| Crystal | Symmetry | System | Theory | Remark | Result | measured |
|---|---|---|---|---|---|---|
| In4BSb5 | Imm2 | +1% biaxial strain in the (001) plane, other dimensions held | PBEsol | - | lowest optical phonon at the zone centre (negative if imaginary) 34.28 cm⁻¹ | - |
| chalcopyrite Ga₀.₅Al₀.₅N | - | - | PBEsol on HSE06 bands + SOC | doubtful | hole mobility at 300 K (mean over directions) 44.77 cm²/(V s); hole mobility at 300 K (in the basal plane) 44.03 cm²/(V s); hole mobility at 300 K (along c) 46.25 cm²/(V s) | Ga0.5Al0.5N (alloy, wurtzite, P63mc): hole mobility 2.7 cm²/(V s) (film, 2.2e+17 carriers per cm³, p-type, Mg-doped, on AlN/sapphire template) |
| RhAl | R-3m | - | PBEsol | - | bulk modulus 214 GPa | - |
| Ba₂Sc₂O₅ | C2/m | - | PBEsol | - | shear modulus (Hill average) 44.39 GPa; Young's modulus (Hill average) 113.7 GPa; Poisson's ratio (Hill average) 0.280; longitudinal speed of sound in a polycrystal 5.350 km/s; transverse speed of sound in a polycrystal 2.956 km/s | - |
| LiHClBr | Cm | - | PBEsol | - | calculated band gap 5.0 eV | - |
| ordered In₀.₂Ga₀.₄Al₀.₄P | R3m | - | PBEsol | doubtful | mean electronic relative permittivity 9.741; mean lattice thermal conductivity at 300 K 30.31 W/(m K); lattice thermal conductivity across the c axis at 300 K 37.53 W/(m K); lattice thermal conductivity along the c axis at 300 K 15.85 W/(m K); mean lattice thermal conductivity at 300 K with a single isotope of each element 31.10 W/(m K); long-wavelength refractive index (mean over directions) 3.121 | - |
| WC-type VN | - | - | PBEsol | - | density of states within about 0.4 eV of the Fermi level 0.234 states/eV per atom; Drude plasma energy (mean over directions) 1.760 eV; Drude plasma energy (in the basal plane) 1.806 eV; Drude plasma energy (along c) 1.664 eV; resistivity times mean free path, ρλ (mean over directions) 47.95 10⁻¹⁶ Ω m²; resistivity times mean free path, ρλ (in the basal plane) 44.82 10⁻¹⁶ Ω m² | VN (Fm-3m): plasma energy 6.4 eV (film, 300 nm, spectroscopic ellipsometry), plasma energy 8.04 eV (film, 295 K, Drude-Lorentz fit to published optical spectra) |
| delafossite AgAlO2 | R-3m | -1.6% biaxial strain in the (0001) plane | HSE06 | - | calculated band gap 2.8 eV | unstrained AgAlO2 (R-3m): optical gap 3.6 eV (powder, diffuse reflectance) |
| Fe₂Pd₃Zn | P4/mmm | - | r2SCAN | - | density 9.953 g/cm³; mean distance to the nearest neighbour 2.658 Å; lattice constant a 2.760 Å; lattice constant c 10.87 Å; mean distance from the Zn site to its 12 nearest neighbours 2.683 Å | - |
| ordered In₀.₅Ga₀.₅P | P3m1 | at 1.5 GPa | PET-OMat-S+D3(BJ) (machine-learned potential) | - | volume 22 Å³ per atom | - |
| RbNbO₃ | R3m | on the lattice of KNbO3 | r2SCAN | without LO-TO splitting | highest zone-center phonon frequency 580 cm⁻¹ | - |
| BeMg₄SSe₄ | R3m | - | PET-OMat-S (machine-learned potential) | - | formation energy -1.1 eV per atom | - |
| ordered Mg₀.₆Zn₀.₄S | R3m | - | HSE12 | - | calculated smallest direct gap 4.025 eV | - |
| YSc₂In₃Te₄S₂ | C2 | - | HSE06 | - | formation energy -1.2 eV per atom | - |
| NiAsSe | Pmn2₁ | - | HSE06 | - | lowest optical phonon at the zone centre (negative if imaginary) 111.9 cm⁻¹ | - |
| ordered Sr₀.₅Ca₀.₅O | P4/mmm | - | AM05 | - | volume 15 Å³ per atom | - |